DFT results

DD-RSH-CAM gives Li2GeSe3 (space group Imm2) (under biaxial strain of +1% in the (001) plane) a calculated smallest direct gap of 2.214 eV.

HSE06 gives LiCuSe (lithium copper selenide) (space group P-6m2) a V/N of 18.2 Å3/atom.

PBEsol gives Sc3In2AgSe8 (space group R3m) a Voigt–Reuss–Hill shear modulus of 17.32 GPa, an E_VRH of 47.48 GPa, a second-order elastic constant C11 of 87.56 GPa, a second-order elastic constant C12 of 45.91 GPa, a second-order elastic constant C13 of 45.82 GPa and a second-order elastic constant C33 of 102.7 GPa.

HSE06 predicts that Y4RuCu3 (space group P4/mmm) has a calculated bandgap energy of 0.00 eV.

LDA predicts that AgFeSe2 (silver iron selenide) (space group I-42d) (with the lattice vectors of AgFeS2) has a total magnetic moment per atom of 0.00 μB per atom.

PBEsol gives ordered Zr0.25Ti0.75Si (space group Cm) (+1% uniaxial deformation along [100]) a V/N of 15.3 Å3/atom.

As measured, IrAl (Pm-3m) has a formation enthalpy of -185.5 kJ/mol (powder, direct synthesis calorimetry). r2SCAN gives IrAl intermetallic (space group P4/mmm) an E_f of -1.06 eV/atom.

r2SCAN predicts that InGaNBi (space group Pmn21) (with the lattice vectors of InGaNSb) has an average nearest-neighbour interatomic distance of 2.173 Å and an avg. NN distance at the Bi site (4 neighbors) of 2.711 Å.